Computed values

compound	space group	method	result	observed
LaRu5As3	Cmcm	DFT (r2SCAN)	density ρ 9.38 g/cm3; formation energy with respect to competing phases 164 meV atom⁻¹; cohesive energy 5.29 eV atom⁻¹; density of states at the Fermi level 0.70 per eV per atom	-
Pd2As	P63/mmc, No. 194	DFT (r2SCAN)	atomic volume 16 A^3/atom	Pd2As (Cmc21): volume = 14.98 Å³/atom (diffraction)
Ba2P2S6	R-3m, No. 166	r2SCAN+rVV10	net magnetization 0.0 μ_B/atom	-
TlVF6	R-3m	DFT (r2SCAN)	E_form -2.8 eV atom⁻¹	-
Fe6Mn4O13	I-43m, No. 217	r2SCAN+U	density ρ 3.89 g/cm3	-
TcNa2I6	P-31m, No. 162	r2SCAN+rVV10	atomic volume 35 A^3/atom	-
ReBe4N5	I-4, No. 82	DFT (r2SCAN)	theoretical E_gap 2.4 eV	-
tetragonal Ti2BiKO6	P4mm, No. 99	DFT (r2SCAN)	E_form -2.6 eV atom⁻¹	-
Cs2Te	P42/mnm, No. 136	DFT-PBE	density ρ 2.94 g/cm3; cohesive energy 2.23 eV atom⁻¹	Cs2Te (Pnma): density = 4.3 g/cm³ (pycnometric)
Ba2SrWO6	P21/c	DFT (r2SCAN)	density ρ 6.73 g/cm3; formation energy with respect to competing phases -37 meV atom⁻¹; cohesive energy 6.08 eV atom⁻¹	-
MoCsF6	C2/m, No. 12	DFT-PBE	net magnetization 0.1 μ_B/atom	-
CaLiP	F-43m, No. 216	LAK	atomic volume 19 A^3/atom	-
Sn2CsI5	Cmmm, No. 65	DFT (r2SCAN)	optical dielectric constant 8.42	-
infinite-layer NiLaO2	-	DFT (r2SCAN)	net magnetization 0.0 μ_B/atom	-
InBr	Fm-3m, No. 225	r2SCAN+rVV10	net magnetization 0.0 μ_B/atom	-
V2Ni2O7	P-31m, No. 162	r2SCAN+rVV10	net magnetization 0.0 μ_B/atom	-
CoGd2BaO5	Immm, No. 71	r2SCAN+U	net magnetization 0.0 μ_B/atom	-
CoKTeCl	P4/nmm, No. 129	r2SCAN+rVV10	theoretical lowest direct bandgap 0.67 eV	-
Gd2NiPt	Amm2	DFT (r2SCAN)	theoretical E_gap 0.0 eV	-
Be2(H2PO2)3(OH)	C2	DFT-PBE	E_form -1.4 eV atom⁻¹	-
CsBrO3	R3m, No. 160	r2SCAN0	E_form -0.6 eV atom⁻¹	formation enthalpy = -376 kJ/mol (hexagonal)
RbS	Cmce, No. 64	r2SCAN+rVV10	net magnetization 0.0 μ_B/atom	-
Ag3CoC6N6	P-31m, No. 162	DFT (r2SCAN)	net magnetization 0.0 μ_B/atom	-
NiRh2O4	I41/amd	r2SCAN+U	density ρ 7.14 g/cm3	-
Cr2RbO4	P21/m, No. 11	DFT-PBE	density ρ 4.20 g/cm3; formation energy with respect to competing phases 25 meV atom⁻¹; cohesive energy 5.01 eV atom⁻¹; density of states at the Fermi level 0.78 per eV per atom	-
Be12V	I4/mmm, No. 139	r2SCAN+rVV10	maximum on-site magnetic moment 0.80 μ_B; magnetization 0.00 T; magnitude of the spin polarisation P at the Fermi energy 0.0 %; E(lowest non-FM order) − E(FM) -17 meV per magnetic atom	-
Na4AsI	P4/mmm, No. 123	r2SCAN+rVV10	density ρ 2.67 g/cm3; formation energy with respect to competing phases 36 meV atom⁻¹; cohesive energy 2.33 eV atom⁻¹	-
sulvanite-type TaCu3Se4	-	DFT (r2SCAN)	density ρ 6.27 g/cm3; formation energy with respect to competing phases -90 meV atom⁻¹; cohesive energy 4.32 eV atom⁻¹	-
IrSi3P3	Cm, No. 8	DD-r2SCANH with spin-orbit coupling	theoretical E_gap 1.8 eV	smallest direct gap = 1.8 eV (powder, diffuse reflectance)
MnLiO2	Cm, No. 8	r2SCAN+U+rVV10	atomic volume 9 A^3/atom	MnLiO2 (Pmmn): volume = 9.24 Å³/atom (diffraction)
InAgS2	R-3m, No. 166	DD-RSH-CAM with spin-orbit coupling	theoretical E_gap 1.1 eV	InAgS2 (chalcopyrite, I-42d): band gap = 1.87 eV (direct)
ThO2	P-62m, No. 189	r2SCAN+rVV10	atomic volume 13 A^3/atom	ThO2 (Fm-3m): volume = 14.57 Å³/atom (diffraction)